TiZr2HfO8 (I-42m), uniaxially strained by +1.5% along [100] by mBJ -> electron effective mass 3.74 electron masses
GaB5P3As3 (P3m1) by PET-OMat-S (machine-learned potential) -> elastic constant C44 74.48 GPa, Poisson's ratio (Hill average) 0.214, Vickers hardness (empirical estimate) 13.19 GPa, longitudinal speed of sound in a polycrystal 7.433 km/s, transverse speed of sound in a polycrystal 4.484 km/s, elastic Debye temperature 611.5 K
Hg4PbSeTe4 (R3m) by MACE-MPA-0 (machine-learned potential) -> formation energy -0.2 eV per atom
Sc3ZrN4 (Pm-3m) by PBE -> density of states within about 0.2 eV of the Fermi level 0.144 states/eV per atom
TiCd (P4/nmm) by WC -> density of states within about 0.2 eV of the Fermi level 0.607 states/eV per atom
rhombohedral KO3I by PBEsol -> calculated smallest direct gap 2.111 eV; vs measured: KO3I (P1): optical gap = 4.02 eV (single crystal, 298 K, optical absorption edge)
oxovanadium(V) phosphate (P4/n) by PBEsol -> energy relative to the C2/c structure -49.94 meV/atom
Cu2Mn2AsBi (P4mm) by PW91 -> magnetic moment 1.4 μB per atom
L10 CuNi (P4/mmm) by PBEsol -> volume 11 Å³ per atom
Fe2CoIn (P4/mmm) by PBE -> volume 14 Å³ per atom
PTaO4 (Cmmm), uniaxially strained by +2% along [010] by PBEsol -> volume 10 Å³ per atom
AlIn2AsSb2 (Imm2), +3.6% equibiaxial strain in (100), other strain components zero by r2SCAN -> calculated band gap 0.0 eV
W2SeTe3 (P-6m2), P3m1-ordered, unlike-pair fraction 0% by r2SCAN (remark: doubtful: it includes the strain energy of another functional's geometry) -> formation energy -0.2 eV per atom
Hf3ZrSe8 (Amm2), -0.5% biaxial strain in the (001) plane by HSE06@PBE -> calculated smallest direct gap 1.028 eV
Ga7InP8 (P3m1), +2% (0001) biaxial strain by LDA -> lattice constant a 3.914 Å, lattice constant c 25.19 Å, density 4.226 g/cm³, mean distance to the nearest neighbour 2.358 Å, shortest distance from P to its first shell of neighbours 2.335 Å, longest distance from P to its first shell of neighbours 2.522 Å
W2LaNaSe8 (I-4) by PBEsol -> density 5.881 g/cm³, mean distance to the nearest neighbour 2.450 Å, lattice constant a 6.454 Å, lattice constant c 15.75 Å, mean distance from the Na site to its 8 nearest neighbours 3.136 Å
WZr4C5 (R-3m), uniaxially strained by -1.2% along [0001] by PBEsol -> mean transverse strain 0.310 %
Sn2Cs2Cl3Br3 (P-4m2), uniaxially strained by +1.2% along [100] by PBE -> volume 39 Å³ per atom
SnZrSrPbO6 (F-43m), keeping the BaSrZrSnO6 lattice by HSE06@PBE -> calculated band gap 4.7 eV
HgPbSSe (P3m1) by r2SCAN (remark: doubtful: it includes the strain energy of another functional's geometry) -> formation energy -0.3 eV per atom
AuAs3 (P4/mmm) by PBEsol -> formation energy 0.1 eV per atom
NbTaTiC3 (Pm), sheared by +3% between the [001] and [100] axes by r2SCAN -> mean distance to the nearest neighbour 2.191 Å, shortest distance from Ti to its first shell of neighbours 2.176 Å, longest distance from Ti to its first shell of neighbours 2.258 Å
PtNiFe6 (P4/mmm) by PET-OMat-S (machine-learned potential) (remark: doubtful: it relaxed to a cell whose proportions differ from the given one's by over 8%; without LO-TO splitting) -> highest zone-center phonon 289 cm⁻¹
Zr4CN3 (Pm-3m) by LDA -> Poisson's ratio (Hill average) 0.235, longitudinal speed of sound in a polycrystal 8.388 km/s, transverse speed of sound in a polycrystal 4.935 km/s, elastic Debye temperature 715.7 K
Ni2CoMo (Pmmm) by rev-vdW-DF2 (remark: not the ground state) -> magnetic moment 0.0 μB per atom
In2GaBN4 (Pm) by PBE -> volume 12 Å³ per atom
AgAu7 (Pmmm), +1.5% axial strain along [001] at fixed cross-section by PBEsol -> density of states at the Fermi level 0.303 states/eV per atom
open-framework Si (Si24) (Cmcm) by SCC-DFTB (tight binding) -> volume 22 Å³ per atom; vs measured: Si (Fd-3m): volume = 20.02 Å³/atom (diffraction)
Mg4As2O9 (P-3), at 2 GPa by HSE03 -> calculated smallest direct gap 2.807 eV
1T-platinum(IV) selenide by rev-vdW-DF2 -> density of states within about 0.2 eV of the Fermi level 0.226 states/eV per atom, mean Fermi velocity 4.156 10⁵ m/s
La2ScAlO6 (C2/m), +3% biaxial strain in the (100) plane by LDA -> volume 12 Å³ per atom
yttrium orthoniobate (Cmmm) by GW (G0W0@PBEsol) -> calculated smallest direct gap 3.962 eV; vs measured: YNbO4 (monoclinic fergusonite, C2/c): band gap = 4.55 eV (powder, UV-vis diffuse reflectance)